DFT results

| compound | space group | theory | remark | magnetic moment [μB per atom] | measured |
|---|---|---|---|---|---|
| Fe2NiGa | F-43m | r2SCAN+rVV10 | - | 1.31 | saturation moment per atom 1.222 μB (inverse Heusler, Hg2CuTi type, SQUID magnetometry) |
| CuO2 | Immm | PBEsol | - | 0.21 | - |
| CuNbVO6 | P1 | r²SCAN | - | 0.11 | - |
| MnPt3Ga2 | P-3m1 | HSE06 | not the ground state | 0.74 | - |